SevenNet-l3i5 (machine-learned potential) gives Al$_2$CuTi$_3$(001) surface (#10) (6.8 Å thick) a surface energy per unit area of 1.5 J/m^2.

PBEsol predicts that rhombohedral perovskite GaLaO$_3$(11-20) surface (11.1 Å thick) has an average nearest-neighbour interatomic distance of 2.026 Å, a geometric slab thickness excluding atomic radii of 10.22 Å and a shortest interatomic distance d$_{min}$ of 1.886 Å.

r2SCAN gives neutral hydrogen at an interstitial site in ordered In$_{0.5}$Ga$_{0.5}$AlSe$_3$ (#146) (30-atom host supercell) a maximum host-atom displacement of 0.432 Å.

PBEsol predicts that substitutional fluorine on the oxygen site (4-fold site) in Zr$_2$PbBaO$_6$ (#25) (with 8.33% fluorine) has a calculated max. energy gap near E$_F$ of 3.486 eV and a calculated electronic gap between occupied and empty levels of 0.000 eV.

HSE06@PBE predicts that ordered W$_{0.25}$Mo$_{0.75}$Te$_{1.25}$Se$_{0.75}$ (#6) has a calculated electronic band gap of 1.2 eV.

SevenNet-0 (machine-learned potential) gives a neutral Nb vacancy (site 2 of 2) in Ta2Nb4C3 (C2/m) (27-atom cell, from the pure elements) a defect formation energy of 3.7 eV.

rev-vdW-DF2 gives an isolated sheet of 6R-PbI$_2$ (4 monolayers) a CBM depth below vacuum of 4.1 eV.

PBEsol gives ordered W$_{0.5}$Mo$_{0.5}$N (#156) a G$_{VRH}$ of 77.33 GPa, an isotropic Young's modulus in the Voigt–Reuss–Hill (VRH) scheme of 213.8 GPa, an elastic modulus C$_{11}$ of 374.8 GPa, an elastic modulus C$_{12}$ of 208.4 GPa, an elastic modulus C$_{13}$ of 250.7 GPa and an elastic modulus C$_{33}$ of 678.1 GPa.

PBE+D3(BJ) predicts that an isolated sheet of Ti$_2$N$_2$FBr (#25) (2 monolayers) (remark: doubtful) has a VBM depth below vacuum of 6.6 eV.

PBE predicts that ordered Mg$_{0.5}$Zn$_{0.5}$Ge$_{0.5}$Si$_{0.5}$N$_2$ (#1) has a mass per unit volume of 4.534 g/cc, an average nearest-neighbour interatomic distance of 1.864 Å, a lattice parameter along the a axis of 5.147 Å, a cell length b of 5.401 Å, a lattice constant c of 6.493 Å and a mean Mg–neighbor distance (4 nearest neighbors) of 2.094 Å.

PBE gives ordered Ta$_{0.5}$Nb$_{0.5}$As$_{0.5}$P$_{0.5}$ (#44) a DOS within ~0.2 eV of E$_F$ of 0.160 states/eV per atom.

PBEsol gives bcc V a DOS within ~0.4 eV of E$_F$ of 1.573 states/eV per atom, a Drude plasma energy ħω_p averaged over directions of 8.437 eV and a ⟨ρλ⟩ (orientational average) of 3.361 10⁻¹⁶ Ω m². In experiments on it, the plasma energy is 4.9 eV (295 K, Drude fit).

SCAN gives an isolated sheet of rhombohedral MoS$_2$ (thickness 1 layer) a CBM depth below vacuum of 4.3 eV. As measured, MoS2 (P63/mmc) has an electron affinity of 4 eV.

PBEsol predicts that SnGeSi4O12 (C2) has a mean Ge–neighbor distance (4 nearest neighbors) of 1.743 Å and a mean Sn–neighbor distance (4 nearest neighbors) of 1.938 Å.

PBEsol gives substitutional tin on the antimony site in beta-Sn-type InSb (biaxial ε$_∥$ = -0.8% on (001), 12.5% Sn) a DOS within ~0.4 eV of E$_F$ of 0.396 states/eV per atom.

r2SCAN predicts that neutral carbon at an interstitial site in CuAl$_2$ (#164) (27-atom supercell, Cu-rich conditions) (remark: doubtful) has a defect formation energy of 1.5 eV.